compound	symmetry	lab value	functional	result
CoNiAs	Amm2, no. 38	-	r²SCAN	net magnetic moment 0.0 μB/atom
Cs18O5Te3	P21/m, no. 11	-	r²SCAN	net magnetic moment 0.0 μB/atom
Hf2NbN3	Cmcm, no. 63	-	r²SCAN	formation energy -1.7 eV/atom
LiMgVO4	I-4, no. 82	LiMgVO4 (Cmcm): volume 10.80 Å³/atom (293 K, diffraction)	r2SCAN+U	volume 13 Å³/atom
Mg4Rh6GaP6	Im-3m, no. 229	-	PBEsol	volume 15 Å³/atom
W3Te2Se4	Cm, no. 8	-	HSE06	calculated least direct gap 1.64 eV
CuCrO4	P21/m	-	HSE06	calculated band gap 2.8 eV
WS2	R3m	-	HSE06+D3	net magnetic moment 0.0 μB/atom